Computed values

| formula | symmetry | case | method | remark | result | lab value |
|---|---|---|---|---|---|---|
| hafnium molybdenum silicide Hf3MoSi2 | Cmmm | - | mBEEF | - | D(E) averaged from about 0.2 eV below to about 0.2 eV above E_F 0.653 states/eV per atom | - |
| Ga2In2SSe3 | Cm | - | r²SCAN+D3(BJ) | - | CBM effective mass 0.18 m_0 | - |
| Ba4GeS4Se4Si | Pm | - | PET-OMat-S (machine-learned potential) | - | bulk modulus K 27 GPa | - |
| intermetallic Ca2ZnNi2 | Immm | - | DFT (LDA) | without LO-TO splitting | top zone-centre optical mode 232 cm^-1 | - |
| intermetallic WNbRuCu | P2/m | - | hybrid DFT (HSE06) | - | V/N 14.6 A^3/atom | - |
| magnesium tin oxide MgSnO3 | P21/m | -1.5% (001) biaxial strain | rVV10 | without LO-TO splitting | top zone-centre optical mode 722 cm^-1 | - |
| InBiO4 | Cmmm | -0.75% biaxial strain in the (001) plane | DFT (r2SCAN) | - | strain-induced change in total energy 1.101 meV atom⁻¹; average in-plane stress (tensile positive) -1.773 GPa | - |
| indium gallium aluminum nitride In2GaAl2N5 | R3m | - | r²SCAN+SOC | - | CBM effective mass 0.16 m_0 | - |
| BaC2O6Sr | Pm | - | DFT (r2SCAN) | - | static dielectric constant κ 7.7 | - |
| potassium iron lead oxide KFePb2O6 | R3 | - | DFT (PBEsol) | not the ground state | D(E) averaged from about 0.2 eV below to about 0.2 eV above E_F 0.268 states/eV per atom; spin polarisation in the vicinity of the Fermi level 7.27 %; Hill shear modulus 29.17 GPa; Young's modulus (Voigt–Reuss–Hill average) 77.90 GPa; stiffness matrix element C11 164.6 GPa; stiffness matrix element C12 100.8 GPa | - |
| Ba2MgAl7 | P-4m2 | on the lattice of Ba2ZnAl7 | DFT (LDA) | doubtful | D(E) averaged from about 0.2 eV below to about 0.2 eV above E_F 0.272 states/eV per atom | - |
| yttrium aluminum nitride Y2AlN3 | Immm | +1.6% (010) biaxial strain | DFT (PBEsol) | doubtful | mean clamped-ion dielectric constant 9.215; directionally averaged long-wavelength refractive index 3.036 | - |
| silver scandium aluminum oxide Ag2ScAlO4 | P-6m2 | (2,2) superlattice | DFT (r2SCAN) | - | V/N 12.4 A^3/atom | - |
| intermetallic InAl2 | R-3m | - | MACE-MPA-0 (machine-learned potential) | - | V/N 23.7 A^3/atom | - |
| sodium zinc tin chloride Na2ZnSnCl6 | R3 | in the unit cell of Na2CdSnCl6 | PET-MAD-S 1.6 (machine-learned potential) | - | min. optical phonon freq. at Γ (imag. as negative) 37.67 cm^-1 | - |
| Br2CsFSn | P21/m | - | vdW-DF2 | - | CBM effective mass 0.61 m_0 | - |
| Ba2MnO6Te | Fm-3m | -0.75% (001) biaxial strain | PBE0 | not the ground state | V/N 13.8 A^3/atom | unstrained Ba2MnO6Te (Fm-3m): volume 13.84 Å³/atom (100 K, diffraction) |
| lanthanum copper arsenide LaCuAs | P-6m2 | - | DFT (LDA) | - | enthalpy of formation -0.94 eV per atom | - |
| BaRuP | P4/nmm | - | HISS | - | calculated energy band gap 0.00 eV | - |
| VB3 | C2/m | - | DFT (LDA) | - | V/N 7.4 A^3/atom | - |
| P2Rb2Si | Ibam | - | r²SCAN+D3(BJ) | - | enthalpy of formation -0.61 eV per atom | - |
| ZnCN2 | I-4m2 | - | hybrid DFT (HSE06) | - | calculated direct gap E_g,dir 4.892 eV | - |
| intermetallic RhNiAl2 | Cm | - | MACE-MPA-0 (machine-learned potential) | - | V/N 13.2 A^3/atom | - |
| intermetallic IrZn2 | Fm-3m | - | hybrid DFT (HSE06) | - | calculated energy band gap 0.00 eV | IrZn2 (phase not stated): band gap 0 eV (a metal, no gap) |
| F2HNa3 | Immm | +0.8% [001] uniaxial strain | DFT (r2SCAN) | - | strain-induced change in total energy 0.171 meV atom⁻¹; uniaxial stress (tension positive) 0.546 GPa | - |
| Rb2SeO2F4 | I4/m | on the lattice of Rb2TeO2F4 | DFT (r2SCAN) | - | min. optical phonon freq. at Γ (imag. as negative) 38.10 cm^-1; mean clamped-ion dielectric constant 2.051; directionally averaged long-wavelength refractive index 1.432; optical birefringence (extraordinary minus ordinary) 0.030 | - |
| Mg2Zn2Se3Te | R3m | - | PET-OMAD-S (machine-learned potential) | - | bulk modulus K 49 GPa | - |
| intermetallic CdCoNiPb | F-43m | in the unit cell of CdRhNiPb | DFT (r2SCAN) | - | min. optical phonon freq. at Γ (imag. as negative) 107.8 cm^-1 | - |
| PbS2Se3Sn4 | Imm2 | - | DFT (r2SCAN) | without LO-TO splitting | top zone-centre optical mode 207 cm^-1 | - |
| Al5As6In2Sb | R3m | -1.5% (0001) biaxial strain | DFT (r2SCAN) | - | calculated energy band gap 0.00 eV | - |
| GaGe3Lu3O14Si | C2/m | - | SevenNet-0 (machine-learned potential) | - | bulk modulus K 212 GPa | - |
| copper indium gallium selenide Cu2InGaSe4 | I-4 | +2% [110] uniaxial strain | DFT (PBEsol) | - | strain-induced change in total energy 1.985 meV atom⁻¹; uniaxial stress (tension positive) 1.409 GPa | - |